compound	symmetry	system	functional	remark	result	lab value
rhombohedral OsSi	No. 146	neutral Si antisite on the Os site (Si$_\text{Os}$) (13-fold site), 32-atom supercell at +1% equibiaxial strain parallel to (111), Si-rich growth conditions	revTPSS	doubtful: it includes the strain energy of another functional's geometry	formation energy 1.31 eV	-
3C-SiC	No. 216	neutral C antisite on the Si site (C$_\text{Si}$), 54-atom supercell	DFT-PBE	-	average outward breathing displacement of the defect's nearest neighbours -0.201 Å; maximum displacement of a host atom from its unrelaxed position 0.201 Å	-
Si2GeSn	R3m	-	PET-MAD-S 1.6 (machine-learned potential)	-	E$_{f}$ 0.11 eV per atom	-
kotulskite (PdTe)	-	Ag incorporated on the Pd sublattice (Ag$_\text{Pd}$), 1 of 16 replaced	DFT (r2SCAN)	-	substitution energy 0.69 eV	-
trigonal Al$_{2}$InSb$_{3}$	No. 156	-	DFT-PBE	-	lattice parameter a 4.500 Å; c lattice constant 11.02 Å; crystal density 4.591 g cm⁻³; mean nearest-neighbour distance 2.720 Å; shortest interatomic distance 2.686 Å	-
YNbO4	P21	-	MACE-MPA-0 (machine-learned potential)	-	bulk modulus K 129 GPa	-
SnGeSTe	Cm	(010) surface, 6.3 Å film	BLYP	-	E$_{vac}$ − E$_{VBM}$ 4.44 eV	-
SrSi2	I41/amd	-	DFT (LDA)	-	atomic volume 21.5 Å³ per atom	volume = 22.63 Å³/atom (diffraction)
PbCsBrCl$_{2}$ perovskite	No. 123	-	PET-OMAD-S (machine-learned potential)	-	bulk modulus K 22 GPa	-
rhombohedral V$_{3}$Al$_{3}$N$_{8}$	No. 146	-	DFT-PBEsol	-	lattice parameter a 9.712 Å; c lattice constant 5.865 Å	-
monoclinic Zr$_{3}$HfC$_{2}$N$_{2}$	No. 5	-	PET-MAD-S 1.6 (machine-learned potential)	-	atomic volume 12.5 Å³ per atom	-
monoclinic SnSi$_{3}$	No. 12	-	DFT-PBE	-	lattice parameter a 15.24 Å; lattice constant b 3.961 Å; c lattice constant 7.098 Å	-